Simulation summary

formula  symmetry  system  functional  remark  result  experiment
tetragonal Hf1 O8 Ti1 Zr2  P-42m  (001) in-plane biaxial strain of -1.5%  GGA-PBE  doubtful  CBM effective mass 2.32 m_e  -
rhombohedral antimony telluride  R-3m  (0001) in-plane biaxial strain of -1%  optB88-vdW  -  lowest zone-center optical phonon frequency (negative if imaginary) 48.94 cm-1  -
trigonal Co2 Ir1 Ni1  P3m1  -  MACE-MPA-0 (machine-learned potential)  -  V/N 12.1 Å³/atom  -
rhombohedral ordered OsGe<sub>0.25</sub>Si<sub>0.75</sub>  R3  (11-20) in-plane biaxial strain of +3%  mBJ  -  calculated smallest valence-to-conduction band gap at the same k-point 0.407 eV  -
trigonal Ge2 Te5 V2  P-3m1  -  GGA-PBE  -  net magnetization 0.46 Bohr magnetons per atom  -
ZB indium phosphide  -  -  PBE+D3(BJ)  -  calculated smallest valence-to-conduction band gap at the same k-point 0.653 eV  band gap 1.35 eV (cubic (-43m))
rhombohedral Mg1 S4 Sn3  R-3m  -  GGA-PBE  -  calculated bandgap 0.00 eV  -
cubic Mg1 Re1 S6 Sr2  Fm-3m  initial space group I4/mmm  MACE-MPA-0 (machine-learned potential)  -  V/N 22.4 Å³/atom  -
rock-salt zirconium nitride  Fm-3m  (001) in-plane biaxial strain of +0.75%  PET-MAD-S 1.6 (machine-learned potential)  -  lowest zone-center optical phonon frequency (negative if imaginary) 454.7 cm-1  -
corundum-type gallium oxide  -  -  GGA-PBEsol  -  CBM effective mass 0.23 m_e  Ga2O3 (alpha (corundum, rhombohedral), R-3c): electron mass 0.316 m_e (film, along c, infrared ellipsometry)
monoclinic Ag4 Cu1 In1 Sn2  Pm  -  GGA-PBE  -  DOS near E<sub>F</sub> (about ±0.2 eV) 0.316 states/eV per atom  -
monoclinic Ag2 Bi1 In2  Cm  -  AM05  doubtful: the k-mesh, or the interpolation on it, may be too coarse  DOS near E<sub>F</sub> (about ±0.2 eV) 0.382 states/eV per atom  -